Pb2MgS3 (P-3m1, No. 164) by PBE → enthalpy of formation -0.79 eV per atom
wurtzite magnesium oxide, -1.6% strain applied along the [1-100] axis by PBEsol → lowest zone-centre optic mode frequency (negative when imaginary) 182.8 cm-1
L10 NiFe (P4/mmm), +2.4% biaxial strain in the (001) plane, other dimensions held by MEAM (force field) → elastic strain energy 16.08 meV atom⁻¹, mean in-plane normal stress in the tension-positive convention 8.728 GPa
wurtzite BeTe (P63mc), +1.5% biaxial strain in the (0001) plane by RPBE → average volume per atom 23.9 Å³/atom
zinc blende indium phosphide by PBE → average volume per atom 26.3 Å³/atom [experimental value: volume 25.03 Å³/atom (diffraction)]
NaLiHg (P-6m2, No. 187) by SevenNet-0 (machine-learned potential) → G_VRH 6.27 GPa, polycrystalline Young's modulus (Hill) 16.13 GPa, elastic modulus C11 25.17 GPa, elastic modulus C12 8.91 GPa, elastic modulus C13 7.20 GPa, elastic modulus C33 18.58 GPa
ordered CdS0.5Se0.5 (P3m1, No. 156) by PBE0@PBE → theoretical bandgap energy 2.13 eV
Al3P2As (P3m1, No. 156) by GW (G0W0 from PBE) → theoretical lowest direct band-gap energy E_dir 2.633 eV
Na6ZnGe2 (C2/m) by r²SCAN → mean first-shell distance at the Ge site 2.385 Å
ordered Li2Si0.5Ge0.5O3 (Cm, No. 8), -1.2% strain applied along the [001] axis by PBE+D3(BJ) → theoretical lowest direct band-gap energy E_dir 4.652 eV
TiHfCN (R3m) by PET-OMAD-S (machine-learned potential) → average volume per atom 10.7 Å³/atom
Sr2ScVO6 (P4/mmm) by PBEsol → enthalpy of formation -3.00 eV per atom
Au3Cu5Sn8 (Pm, No. 6), +3% strain applied along the [001] axis by PBEsol → average volume per atom 20.1 Å³/atom
LuTaO4 (lutetium tantalate) (P-4m2, No. 115), 1.5 GPa by PBE0@PBE → theoretical bandgap energy 5.22 eV
PtNi3Zn4 (R3, No. 146), at the lattice parameters of PtNi3Al4 by PBE → mean nearest-neighbour (NN) spacing 2.455 Å, average Zn-site bond length (13 nearest neighbors) 2.705 Å
SnZnS2 (R3m), -2.4% biaxial strain in the (0001) plane by rev-vdW-DF2 → a-axis lattice constant 3.742 Å, ρ_calc 4.314 g/cm³, mean nearest-neighbour (NN) spacing 2.416 Å, d_min(S–first shell) 2.237 Å, longest S bond length in the first coordination shell 2.595 Å
ordered W0.5Mo0.5N (P-3m1, No. 164) by MACE-MPA-0 (machine-learned potential) → G_VRH 221.4 GPa, polycrystalline Young's modulus (Hill) 570.7 GPa, elastic modulus C11 727.1 GPa, elastic modulus C12 348.9 GPa, elastic modulus C13 242.9 GPa, elastic modulus C33 938.2 GPa
ordered In0.4Ga0.2Al0.4P (Cm, No. 8), -3% equibiaxial strain in (001), other strain components zero by MACE-MPA-0 (machine-learned potential) → elastic strain energy 25.75 meV atom⁻¹, mean in-plane normal stress in the tension-positive convention -6.299 GPa
NbMoSe3S (P3m1, No. 156) by LDA (remark: doubtful: it includes the strain energy of another functional's geometry) → enthalpy of formation -0.90 eV per atom
ScInN2 (P3m1) by LDA → static dielectric constant ε0 12.7
Ge5SiN8 (Pm) by PBE+D3 → theoretical lowest direct band-gap energy E_dir 2.302 eV
PbFeCO2 (P4/mmm, No. 123) by rev-vdW-DF2 → N(E) within ~0.2 eV of EF 0.424 states/eV per atom, near-EF spin polarization -35.18 %, largest on-site spin moment 1.948 μ_B
ordered GaAs0.75P0.25 (Pmm2, No. 25) by PBEsol → electron band mass 0.05 mₑ [experimental value: GaAs0.75P0.25 (alloy, F-43m): electron mass 0.15 m_e (5.7e+18 carriers per cm³, 300 K, n-type, reflectivity and Faraday rotation)]
AgNa4Cl5 (Immm, No. 71), -4.5% equibiaxial strain in (001), other strain components zero by PBEsol → theoretical lowest direct band-gap energy E_dir 3.219 eV
YInB2N4 (Cm, No. 8) by r²SCAN+rVV10 → average volume per atom 12.1 Å³/atom
AgAlMo2O8 (P2, No. 3), -3% equibiaxial strain in (001) by PBE → elastic strain energy 13.28 meV atom⁻¹, mean in-plane normal stress in the tension-positive convention -6.269 GPa
InNaO (P4/mmm) by LDA → ρ_calc 5.420 g/cm³, mean nearest-neighbour (NN) spacing 2.240 Å, a-axis lattice constant 3.269 Å, lattice parameter c 4.409 Å, average Na-site bond length (4 nearest neighbors) 2.312 Å
ordered Na0.5Rb0.5SnI3 (P4/mmm, No. 123) by PBE → theoretical lowest direct band-gap energy E_dir 0.422 eV
GaB5P6 (Cm) by GFN1-xTB (tight binding) → average volume per atom 13.6 Å³/atom
PdCuAuSn (Pmm2) by PBE → N(E) within ~0.2 eV of EF 0.372 states/eV per atom
YFe5 (P6/mmm), -3% biaxial strain in the (0001) plane by PW91 → N(E) within ~0.2 eV of EF 0.871 states/eV per atom, near-EF spin polarization 1.61 %, largest on-site spin moment 1.913 μ_B
Al6PAs3Sb2 (Pmm2) by HSE06 → theoretical lowest direct band-gap energy E_dir 1.516 eV